Q: What does Boltzmann equation in the hybrid HSE06 give for Ni4MgO8 in R-3m, No. 166?
A: The κ_C/(κ_P + κ_C) at 300 K (phonon BTE, HSE06) is 1.11 % and the average fractional linewidth Γ/ω at T = 300 K from the HSE06 phonon BTE is 0.71 %.

Task: estimate the DFT (r2SCAN) result for Mn3Cu2O8 in C2/m, No. 12.
Answer: bulk elastic modulus 161 GPa

Task: estimate the hybrid DFT (HSE06) result for Mo2ZrO8 in C2/c, No. 15.
Answer: calculated minimum direct band gap 4.45 eV

Task: estimate the hybrid DFT (HSE06) result for K3AsS3 in P2_13, No. 198.
Answer: V/N 30.3 Å3/atom

Task: estimate the hybrid DFT (HSE06) result for CrRb2O3 in C2/c, No. 15.
Answer: calculated minimum direct band gap 3.47 eV

Task: estimate the r2SCAN+rVV10 result for the (10-2) surface plane of SbTe5 in P2/m, No. 10.
Answer: specific surface energy 0.32 J/m^2

Task: estimate the G0W0 with spin-orbit coupling result for ordered In0.75Ga0.25N in Cm, No. 8.
Answer: calculated VBM–CBM gap 0.82 eV

Q: What does DFT-PBEsol give for Co2NdGe2 in I4/mmm, No. 139 (remark: 4f levels left out)?
A: The calculated VBM–CBM gap is 0.00 eV.

Task: estimate the DFT (r2SCAN) result for the (10-12) surface of SrAgGe in P-6m2 (remark: perhaps lowered by a distortion).
Answer: specific surface energy 0.64 J/m^2

Task: estimate the DFT (r2SCAN) result for BaPt5Ge2 in Immm.
Answer: min. mode Gruneisen parameter at Γ (wavenumbers over 50 cm⁻¹) 1.54, Grüneisen constant of the highest-wavenumber vibration at the Brillouin zone centre 1.83, pressure coefficient of the highest zone-center phonon frequency 3.22 cm⁻¹ per GPa, ω_max(Γ) without LO-TO splitting 250 cm⁻¹, pressure slope dν/dP of the highest-wavenumber Raman band 3.22 cm⁻¹ per GPa and hydrostatic bulk modulus 142 GPa

When TaB2 (P6/mmm) is measured, the bulk modulus is 336.3 GPa (AlB2-type hexagonal, powder, equation of state from high-pressure X-ray diffraction).
Task: estimate the DFT (r2SCAN) result for AlB2-type TaB2.
Answer: bulk elastic modulus 317 GPa

Task: estimate the r2SCAN+rVV10 result for Bi4InLa2 in P-4m2, No. 115.
Answer: E_f -0.75 eV per atom